In experiments on TiZrO4 (Pbcn), the refractive index is 2.2 (film, at 500 nm).
Task: estimate the DFT-HSE06 result for TiZrO4 (space group C2/m) (+1.5% uniaxial strain along [001]).
Answer: optical absorption threshold at 10 per micron 5.037 eV, R(589 nm) 12.83 %, index of refraction at 589 nm 2.116, optical extinction coefficient at a wavelength of 589 nm 0.000, index of refraction at 193 nm 2.182 and optical extinction coefficient at a wavelength of 193 nm 1.285

Q: What does DFT-PBEsol give for Li2InAlSSe3 (space group #1)?
A: The optical absorption threshold at 10 per micron is 2.984 eV, the R(589 nm) is 21.42 %, the index of refraction at 589 nm is 2.723, the optical extinction coefficient at a wavelength of 589 nm is 0.001, the index of refraction at 193 nm is 2.146 and the optical extinction coefficient at a wavelength of 193 nm is 1.741.

As measured, unstrained LuAlO3 (Pnma) has a refractive index of 1.94 (298 K, Ce-activated).
Task: estimate the rSCAN result for lutetium orthoaluminate (LuAlO3) (space group #160) (on the lattice of BiAlO3).
Answer: optical absorption threshold at 10 per micron 5.680 eV, R(589 nm) 11.59 %, index of refraction at 589 nm 2.033, optical extinction coefficient at a wavelength of 589 nm 0.000, index of refraction at 193 nm 2.788 and optical extinction coefficient at a wavelength of 193 nm 0.771

Task: estimate the DFT-PBEsol result for barium lithium orthosilicate (Li2BaSiO4) (space group #121) (+1% biaxial strain in the (100) plane).
Answer: optical absorption threshold at 10 per micron 5.926 eV, R(589 nm) 9.027 %, index of refraction at 589 nm 1.859, optical extinction coefficient at a wavelength of 589 nm 0.000, index of refraction at 193 nm 2.433 and optical extinction coefficient at a wavelength of 193 nm 0.273

Task: estimate the DFT-HSE06 result for Ge5STe4 (space group #166).
Answer: optical absorption threshold at 10 per micron 0.816 eV, R(589 nm) 77.79 %, index of refraction at 589 nm 5.186, optical extinction coefficient at a wavelength of 589 nm 7.425, index of refraction at 193 nm 1.022 and optical extinction coefficient at a wavelength of 193 nm 1.190

Measurements on BiVO4 (phase not stated) find a refractive index of 2.45 (single crystal, at 670 nm, mean refractive index).
Task: estimate the MS-PBEl result for tetragonal scheelite BiVO4 (space group I41/a).
Answer: optical absorption threshold at 10 per micron 2.445 eV, R(589 nm) 25.90 %, index of refraction at 589 nm 3.073, optical extinction coefficient at a wavelength of 589 nm 0.001, index of refraction at 193 nm 2.436 and optical extinction coefficient at a wavelength of 193 nm 2.028

In experiments on unstrained AgInSe2 (chalcopyrite, I-42d), the refractive index is 2.62 (at 10600 nm).
Q: What does B1WC give for chalcopyrite AISe (space group #122) (+0.8% uniaxial strain along [001])?
A: The optical absorption threshold at 10 per micron is 2.207 eV, the R(589 nm) is 24.67 %, the index of refraction at 589 nm is 2.908, the optical extinction coefficient at a wavelength of 589 nm is 0.412, the index of refraction at 193 nm is 2.343 and the optical extinction coefficient at a wavelength of 193 nm is 1.487.

Q: What does rev-vdW-DF2 give for CN2OTe2 (space group #19)?
A: The optical absorption threshold at 10 per micron is 1.178 eV, the R(589 nm) is 11.39 %, the index of refraction at 589 nm is 1.665, the optical extinction coefficient at a wavelength of 589 nm is 0.643, the index of refraction at 193 nm is 1.905 and the optical extinction coefficient at a wavelength of 193 nm is 1.363.

Q: What does DFT-r2SCAN give for LiAg2Cl3 (space group Cmcm)?
A: The optical absorption threshold at 10 per micron is 4.020 eV, the R(589 nm) is 12.16 %, the index of refraction at 589 nm is 2.071, the optical extinction coefficient at a wavelength of 589 nm is 0.000, the index of refraction at 193 nm is 2.015 and the optical extinction coefficient at a wavelength of 193 nm is 0.663.

Q: What does DFT-HSE06 give for CdZn3O4 (space group R-3m)?
A: The optical absorption threshold at 10 per micron is 3.645 eV, the R(589 nm) is 13.71 %, the index of refraction at 589 nm is 2.176, the optical extinction coefficient at a wavelength of 589 nm is 0.001, the index of refraction at 193 nm is 2.192 and the optical extinction coefficient at a wavelength of 193 nm is 0.688.

Q: What does DFT-PBEsol give for Zr2N2Te (space group #71) (+3% biaxial strain in the (001) plane)?
A: The optical absorption threshold at 10 per micron is 2.165 eV, the R(589 nm) is 37.63 %, the index of refraction at 589 nm is 4.124, the optical extinction coefficient at a wavelength of 589 nm is 0.440, the index of refraction at 193 nm is 2.008 and the optical extinction coefficient at a wavelength of 193 nm is 1.773.

Q: What does DFT-HSE06 give for Sr2LaTaO6 (space group R-3)?
A: The optical absorption threshold at 10 per micron is 5.938 eV, the R(589 nm) is 10.47 %, the index of refraction at 589 nm is 1.957, the optical extinction coefficient at a wavelength of 589 nm is 0.000, the index of refraction at 193 nm is 2.821 and the optical extinction coefficient at a wavelength of 193 nm is 0.433.

In experiments on Bi4Ge3O12 (I-43d), the refractive index is 2.15 (quoted scintillator value).
Task: estimate the TASK result for bismuth orthogermanate (Bi4Ge3O12) (space group #139).
Answer: optical absorption threshold at 10 per micron 4.881 eV, R(589 nm) 15.10 %, index of refraction at 589 nm 2.271, optical extinction coefficient at a wavelength of 589 nm 0.000, index of refraction at 193 nm 2.808 and optical extinction coefficient at a wavelength of 193 nm 1.445

Q: What does DFT-r2SCAN give for CdGaSiN3 (space group #9) (on the lattice of ZnGaSiN3)?
A: The optical absorption threshold at 10 per micron is 4.390 eV, the R(589 nm) is 15.26 %, the index of refraction at 589 nm is 2.282, the optical extinction coefficient at a wavelength of 589 nm is 0.000, the index of refraction at 193 nm is 2.634 and the optical extinction coefficient at a wavelength of 193 nm is 0.805.

Q: What does evGW@r²SCAN give for Sr2FeAsO6 (space group #87) (spins alternating (101) planes)?
A: The optical absorption threshold at 10 per micron is 5.497 eV, the R(589 nm) is 12.81 %, the index of refraction at 589 nm is 2.115, the optical extinction coefficient at a wavelength of 589 nm is 0.000, the index of refraction at 193 nm is 2.658 and the optical extinction coefficient at a wavelength of 193 nm is 1.407.

Q: What does DFT-PBEsol give for Na2ScBiSe2S2 (space group #10) (+0.5% biaxial strain in the (001) plane)?
A: The optical absorption threshold at 10 per micron is 2.269 eV, the R(589 nm) is 35.04 %, the index of refraction at 589 nm is 3.896, the optical extinction coefficient at a wavelength of 589 nm is 0.150, the index of refraction at 193 nm is 1.105 and the optical extinction coefficient at a wavelength of 193 nm is 1.420.